Calculated properties

At the r2SCAN meta-GGA level, hexagonal VWSe4 (P-6m2) shows a shear modulus G of 23 GPa and a Young's modulus of 56 GPa.

According to r2SCAN meta-GGA, Ca7Pt24SnO48 (Cmmm) has a calculated band gap of 0.00 eV.

According to r²SCAN+U, monoclinic Ba(VO)2(PO4)2 (Cc) has an atomic volume of 12.2 Å^3/atom. As measured, Ba(VO)2(PO4)2 (P21/c) has a volume of 13.01 Å³/atom (diffraction).

According to r2SCAN meta-GGA, orthorhombic Nb3GaSi (131) (Cmmm) has a surface energy per unit area of 2.31 J/m^2.

At the r2SCAN meta-GGA level, monoclinic Y15MnO16(O2)8 (Cm) shows an atomic volume of 12.7 Å^3/atom.

At the r2SCAN meta-GGA level, orthorhombic Pt2Al (Pnma) shows an atomic volume of 14.6 Å^3/atom.

According to HSE06 hybrid DFT, triclinic AgZn3InS5 (P1) has a calculated minimum vertical gap between the valence and conduction bands of 2.41 eV and a calculated Eg (with SOC) of 2.41 eV.

According to HSE06 hybrid DFT, orthorhombic LuAlO3 has a calculated minimum vertical gap between the valence and conduction bands of 7.78 eV.

According to r2SCAN meta-GGA, scheelite-type BaMoO4 (I41/a) has a r2SCAN-calculated ε_inf of 3.43.

According to r²SCAN+rVV10, Pt2BiSb (P-6m2) has a calculated band gap of 0.00 eV.

According to HSE06 with spin-orbit coupling where it matters, averaged at 300 K, over all directions, Cu2CdGeTe2Se2 (C2) has an avg. mh* at the HSE06 level of 0.46 mₑ.

According to r2SCAN meta-GGA, rhombohedral CaMg3(CO3)4 (R32) has a bulk elastic modulus of 110 GPa.

At the r²SCAN+rVV10 level, rhombohedral NaInSe2 (R-3m) shows a D_calc of 5.20 g/cm3, a ΔE vs. competing phases of -62 meV/atom and a cohesive energy (E_coh) of 3.30 eV/atom.

According to a fit to the RPA's screening (on r²SCAN's bands), tetragonal SiAs4Se8 (P-4) has a screening parameter of 1.18 Å⁻¹.

At the r2SCAN meta-GGA level, orthorhombic MnFe4Si3 (Cmcm) shows a shear modulus G of 94 GPa and a Young's modulus of 239 GPa.

According to HSE06 hybrid DFT, tetragonal Cs2AlHF4 (P4/mmm) has a calculated band gap of 5.57 eV.